Calculated properties

Ba3 N8 O8 Si8 Sr1 [P1] by HSE06 hybrid DFT -> volume 13.6 Å³/atom [experimental value: volume = 13.40 Å³/atom (300 K, diffraction)]
Ba15 Hf4 O48 Pb1 Ti12 [Cm] by HSE06 hybrid DFT -> volume 13.3 Å³/atom
K4ZrSe4 [P42/nmc] by r2SCAN+rVV10 -> volume 34.3 Å³/atom
LaNiO3 [R-3c] by r2SCAN meta-GGA -> volume 11.3 Å³/atom [experimental value: volume = 11.25 Å³/atom (diffraction)]
Bi2Se [P-3m1] by r2SCAN+D4 -> volume 32.1 Å³/atom
MnAl15W8O48 [C2] by HSE06 hybrid DFT -> volume 9.3 Å³/atom
Ba4 Ge1 S8 Si1 [Pmc21] by r2SCAN meta-GGA -> volume 27.0 Å³/atom
O6 Sb1 Ti1 Y1 [P312] by r2SCAN meta-GGA -> volume 12.5 Å³/atom
calcium platinum nitride (Ca3PtN) [Pnma] by r2SCAN meta-GGA -> volume 21.2 Å³/atom
Ca2BiCrO6 [P21/c] by r2SCAN+rVV10 -> volume 12.0 Å³/atom
Rh-Ir compound Rh2Ir3 [I4/mmm] by r2SCAN meta-GGA -> volume 14.0 Å³/atom
anti-Th3P4-type La4Sb3 by DFT (PBEsol) -> volume 31.3 Å³/atom [experimental value: volume = 31.89 Å³/atom (diffraction)]
calcium phosphide (Ca5P8) [C2/m] by r2SCAN meta-GGA -> volume 22.5 Å³/atom
potassium strontium iron arsenide (KSrFe4As4) [P4/mmm] by r2SCAN meta-GGA -> volume 20.8 Å³/atom
K2Ag4S3 [C2/m] by r2SCAN meta-GGA -> volume 22.9 Å³/atom [experimental value: volume = 22.82 Å³/atom (diffraction)]
Ag16 Cd7 O32 Ru1 Si8 [P1] by r2SCAN meta-GGA -> volume 13.6 Å³/atom